DFT results

Within DFT (r2SCAN), Ni2CuB (C2/m) is found to have a ρ of 8.38 g/cm^3, an energy relative to competing phases of 44 meV per atom, a cohesive energy E$_{c}$ of 5.00 eV per atom and a density of states at the Fermi energy of 0.40 per eV per atom.

Within DFT (r2SCAN), a (113)-oriented surface of Fe$_{3}$Ir$_{8}$ (C2/m) (remark: on (113), O next to Fe and Ir, H to Ir) is found to have an E$_{FS}$(H$_{2}$O dissociation, adjacent fragments, r²SCAN) of -0.57 eV.

Within DFT (r2SCAN), Zr$_{3}$NbSe$_{8}$ (R-3m) is found to have a surface energy of the most stable facet and termination of 0.04 J/m² and a work function Φ for the most stable facet and termination of 5.31 eV.

ZrCl4 (Pca21) was studied in r2SCAN+rVV10, where its net magnetization equals 0.00 μB per atom.

PdH6C4O4 (P21/m) was studied in G0W0@r2SCAN (with r2SCAN's spin-orbit coupling added), where its calculated lowest direct energy gap at the G0W0 level including spin–orbit interaction equals 3.16 eV and its calculated ΔE$_{g}$ (direct minus fundamental, SOC-corrected G0W0) equals 0.00 eV.

A zinc substitutional on yttrium (ZnY) in pyrochlore yttrium digermanate was studied in the study of a defect (r2SCAN, against HSE06's band edges, with one trapped carrier's self-interaction removed), where its E$_{f}$(defect) at E$_{F}$ = (E$_{V}$ + E$_{C}$)/2 for the most favorable chemical potentials equals 0.25 eV.

Within the study of adsorption in HSE06+D4 (starting from r2SCAN+rVV10's structures), a (102)-oriented surface of Ga$_{4}$SnSb$_{2}$Te (I-42m) is found to have an adsorption energy ΔE_O calculated with HSE06+D4 of 0.50 eV, an adsorption energy ΔE_S calculated with HSE06+D4 of -0.63 eV and a HSE06+D4 adsorption energy difference (O minus S) of 1.133 eV.

Within a search for surface states (r2SCAN+rVV10), Na$_{2}$PdF$_{5}$ (P2$_{1}$/c) (remark: may differ on a face or cut of like energy) is found to have a calculated band gap at the surface of 1.21 eV.

La$_{5}$C$_{2}$I$_{9}$ (P-1) was studied in r2SCAN+rVV10, where its net magnetization equals 0.00 μB per atom.

Within the study of doping limits (r2SCAN, against HSE06's band edges), rock-salt strontia is found to have a p-type doping limit above the VBM of 0.19 eV and an n-type doping limit below the conduction band minimum of -0.35 eV.

A dilute W solute in Ta5NbC4 (C2/m) was studied in DFT (r2SCAN), where its solution energy of W equals 0.39 eV, its enthalpy of solution of W at saturation equals 0.39 eV and its V(cell with one W solute) − V(pristine cell) equals -2.4 Å3.

Within hybrid DFT (HSE06), Ga2GeTe (I-42d) is found to have a calculated minimum direct energy gap of 1.13 eV.

Ba$_{2}$Gd$_{2}$O$_{5}$ (P4mm) was studied in DFT (r2SCAN), where its formation energy per atom equals -3.21 eV per atom.

Within r2SCAN+rVV10, CuScSnS$_{3}$ (Cmc2$_{1}$) is found to have a formation energy per atom of -1.15 eV per atom.

Mn5Rh (Cmmm) was studied in DFT (r2SCAN) (remark: the magnetic order is undecided), where its max. atomic moment equals 3.85 μ_B, its magnetisation μ$_{0M}$ equals 0.45 T, its modulus of the electron spin polarization P(E$_{F}$) equals 10 % and its E(lowest non-FM order) − E(FM) equals -261 meV per magnetic atom.

La$_{5}$Bi$_{2}$O$_{12}$ (C2/m) was studied in DFT (r2SCAN), where its G-modulus equals 47 GPa and its modulus of elasticity in tension equals 124 GPa.

Within hybrid DFT (HSE06), MgZn2Te2S (Imm2) is found to have a calculated minimum direct energy gap of 2.63 eV and a calculated band-gap energy (incl. SOC) of 2.46 eV.

HfZrO4 (P-4m2) was studied in DFT (r2SCAN), where its calculated electronic band gap equals 4.85 eV.

The (110) surface of HfZrRu2 (Fm-3m) was studied in RPBE (remark: on (110), O next to Zr, H to Ru and Zr), where its RPBE energy barrier for H$_{2}$O dissociation from the molecularly adsorbed state equals 0.35 eV and its RPBE energy of the H$_{2}$O dissociation transition state relative to the gas-phase molecule and clean surface equals -0.23 eV.

Within r2SCAN+rVV10, La$_{5}$BiAs$_{4}$ (R-3m) is found to have a net magnetization of 0.00 μB per atom.

Within the study of doping limits (r2SCAN, against HSE06's band edges), AgCd2InS4 (I-42m) is found to have an n-type doping limit below the conduction band minimum of 0.05 eV and a p-type doping limit above the VBM of 0.67 eV.

A (10-13)-oriented surface of SrPdAs (P6$_{3}$/mmc) was studied in DFT (r2SCAN), where its electron work function equals 3.31 eV.

Within an estimate of Ce³⁺'s light (r2SCAN+U ΔSCF and a learned potential's force constants), yavapaiite-type BaGe(PO$_{4}$)$_{2}$ (C2/m) is found to have an estimated Stokes shift for trivalent cerium of 0.06 eV and an estimated bandwidth of each component of the Ce³⁺ emission doublet at 300 K of 100 meV.

SrNi3B (P6/mmm) was studied in DFT (r2SCAN), where its K$_{0}$ equals 50 GPa.

Mn$_{2}$Sb$_{3}$O$_{6}$Cl (P2/c) was studied in r2SCAN+U+rVV10, where its net magnetization equals 0.00 μB per atom.

Within r2SCAN+U, monocalcium ferrite (Cmcm) is found to have a K$_{0}$ of 178 GPa. Measurements on CaFe2O4 (Pnma) find a bulk modulus of 159 GPa (single crystal, single-crystal X-ray diffraction under pressure).

Within DFT (r2SCAN), chalcopyrite copper gallium selenide is found to have a net magnetization of 0.00 μB per atom.

ZnSn$_{7}$Nb$_{8}$O$_{28}$ (C2) was studied in r2SCANh, where its calculated electronic band gap equals 2.91 eV.

Within DFT (r2SCAN), Mn$_{3}$Ga$_{2}$Al$_{2}$ (P4/mmm) is found to have a net magnetization of 0.00 μB per atom.

Within DD-RSH-CAM, ScAlCO (P6$_{3}$mc) is found to have a calculated DD-RSH-CAM minimum direct gap minus fundamental gap of 1.30 eV.

La$_{2}$Y$_{3}$Ru$_{2}$ (C2/c) was studied in hybrid DFT (HSE06), where its calculated electronic band gap equals 0.00 eV.

Within DFT (r2SCAN), Sm3NS3 (Pnma) is found to have an average volume per atom of 22.4 Å3/atom.